DFT results

compound  symmetry  system  method  remark  result  observed
Mo2V2W  R-3m, no. 166  -  r²SCAN  -  Drude plasma frequency 6.0 eV; ⟨v_F²⟩^(1/2) 0.60 ×10⁶ m/s; ħω_ln 24 meV; Allen–Dynes root-mean-square phonon frequency ω2 27 meV; λ⟨ω²⟩ 180 meV²; λ-weighted median phonon energy 28 meV  -
SSiTe  P2_1/c, no. 14  electron transport  r²SCAN+SOC  -  (PF/τ)_max (300 K) 16 ×10¹⁰ W/(m K² s); (PF/τ)_max (600 K) 34 ×10¹⁰ W/(m K² s); (PF/τ)_max (900 K) 52 ×10¹⁰ W/(m K² s)  -
Al2SbP  P-4m2  -  r²SCAN+rVV10 and r²SCAN  -  k²_max (thickness-shear mode) 0.1 %; max. e31,f (clamped film) 0.07 C/m2; energy harvesting figure of merit in the optimum orientation 0.05 GPa  -
AgGaLa2S5  Cmc2_1, no. 36  -  r²SCAN  -  k²_max (thickness-shear mode) 2.0 %; max. e31,f (clamped film) 0.46 C/m2; energy harvesting figure of merit in the optimum orientation 1.3 GPa  -
AlCdSbTe  R3m, no. 160  -  r²SCAN+rVV10  -  mass-specific isochoric heat capacity at 298 K 0.242 J/(g K)  -
La4N2Se3  C2/c  -  r²SCAN+rVV10  -  formation energy from the elements -2.2 eV per atom  -
AlB2-type B2Sc  -  at 300 K  r²SCAN  metallic, and in good metals electrons carry most of the heat; the lattice part leaves out scattering by electrons, so may be too high  Wiedemann–Franz estimate of κe at room temperature 84 W/(m K); lattice thermal conductivity (kL) 76 W/(m K); isotopically pure lattice thermal conductivity 86 W/(m K); lattice thermal conductivity at a grain size of 100 nm 32 W/(m K); lattice thermal diffusivity αL 29 mm²/s; isochoric heat capacity per unit volume 2.65 MJ/(m³ K); heat-capacity-weighted anharmonic phonon linewidth as a percentage of frequency 0.45  -
H3N  P2_13, no. 198  -  r²SCAN+rVV10 and r²SCAN  -  elastic constant C11 15.7 GPa; elastic constant C12 6.8 GPa; elastic constant C44 9.7 GPa  -
Ba2HfSe2S2  I4/mmm  -  r²SCAN+rVV10  -  r.m.s. amplitude of thermal vibration of S along the c-axis at T = 298 K 0.122 Å; rms displacement of S perpendicular to c at 298 K 0.100 Å  -
GaSiTe3  P-31m, no. 162  -  r²SCAN+rVV10  -  upper limit of the phonon spectrum 489 cm^-1; ⟨ωph⟩ 148 cm^-1; first-moment Debye temperature 283 K; largest frequency gap in the phonon band structure 116 cm^-1; ZPVE 27.5 meV atom⁻¹; mass-specific isochoric heat capacity at 298 K 0.244 J/(g K)  -
C6Mn2N6Ru  P-31m, no. 162  -  r²SCAN  -  dNN(C–N) 1.17 Å; dNN(Ru–C) 2.00 Å; dNN(Mn–N) 2.24 Å  -
S2V  Fmm2, no. 42  -  r²SCAN+rVV10  has imaginary modes; without LO-TO splitting  highest optical phonon frequency at Γ 444 cm^-1  S2V (P-3m1): highest zone-centre phonon = 390 cm⁻¹ (powder, 5 K, far-infrared absorption in a CsI pellet)
MgO6Ta2  Pbcn, no. 60  at 300 K  r²SCAN  -  heat-carrier mean free path (median) 56 nm; median group velocity of heat-carrying phonons 2.7 km/s; median relaxation time τ of the heat carriers 18 ps  -
CuGe  P6_3/mmc, no. 194  -  r²SCAN  -  median phonon energy weighted by contribution to the resistivity at 77 K 7.9 meV  -
Cu2Ga2STe3  C2, no. 5  -  r²SCAN+rVV10 and r²SCAN  -  elastic constant C44 39.7 GPa; elastic constant C55 27.4 GPa; elastic constant C66 42.7 GPa; elastic constant C15 -10.9 GPa; elastic constant C25 0.8 GPa; elastic constant C35 10.1 GPa  -
suolunite (Ca2Si2O5(OH)2·H2O)  -  -  r²SCAN  -  frequency of the strongest IR mode 2798 cm^-1; highest infrared intensity among the vibrational modes 2464 km/mol; summed IR intensity ΣI_IR 16840 km/mol; highest polar LO phonon frequency 3276 cm^-1  -